Task: estimate the DFT-PBEsol result for rhombohedral Ag2 Bi1 Cl6 Li1 (R3).
Answer: volume 23.6 Å³/atom

Q: What does TM give for Ti2N2Te (P-3m1)?
A: The volume is 14.1 Å³/atom.

Q: What does PET-MAD-S 1.6 (machine-learned potential) give for trigonal Cs1 F6 Hg1 Li1 (P-31c)?
A: The volume is 18.6 Å³/atom.

Q: What does DFT-PBEsol give for tetragonal Al2 Cr1 Ni1 (P4/mmm)?
A: The volume is 12.5 Å³/atom.

Q: What does TPSS give for CsCl-type TiRu?
A: The volume is 14.3 Å³/atom.
Experiment gives TiRu (Pm-3m) a volume of 14.47 Å³/atom (diffraction).

Task: estimate the SevenNet-0 (machine-learned potential) result for tetragonal Co3 Ni1 Si4 Zr4 (I-42m) ((001)-plane biaxial strain: +1%).
Answer: volume 16.7 Å³/atom

Q: What does r2SCAN+D3(BJ) give for C14H16Ag2N6O8 (P-1) (at 4 GPa)?
A: The volume is 8.4 Å³/atom.
When C14H16Ag2N6O8 (P-1) at ambient pressure is measured, the volume is 10.18 Å³/atom (153 K, diffraction).

Q: What does SevenNet-0 (machine-learned potential) give for orthorhombic Ru1 Ta1 Ti2 (Ama2)?
A: The volume is 16.1 Å³/atom.

Task: estimate the rev-vdW-DF2 result for trigonal Hf2 S6 Sn1 (P-3m1).
Answer: volume 22.3 Å³/atom

Task: estimate the DFT (r2SCAN) result for cubic Mo1 Ru12 (Im-3) ((001)-plane biaxial strain: +1.5%).
Answer: volume 14.5 Å³/atom

Task: estimate the PET-MAD-S 1.6 (machine-learned potential) result for monoclinic Hf2 Nb2 Si3 (C2/m).
Answer: volume 17.7 Å³/atom

Q: What does MACE-MPA-0 (machine-learned potential) give for tetragonal Bi2 Eu2 O1 Yb2 (I4/mmm) ((001)-plane biaxial strain: +1.5%)?
A: The volume is 28.6 Å³/atom.

Q: What does DFT-PBEsol give for monoclinic Co7 V3 (C2/m) ((100)-plane biaxial strain: +1%)?
A: The volume is 10.7 Å³/atom.

Q: What does DFT (r2SCAN) give for orthorhombic Cl4 Na2 Sn1 (Cmmm)?
A: The volume is 26.5 Å³/atom.

Q: What does PET-OMat-S (machine-learned potential) give for hexagonal As1 Au1 Sr1 (P63/mmc)?
A: The volume is 25.5 Å³/atom.

Q: What does DFT-PBEsol give for tetragonal Ni1 Ru1 W2 (P4/mmm)?
A: The volume is 13.8 Å³/atom.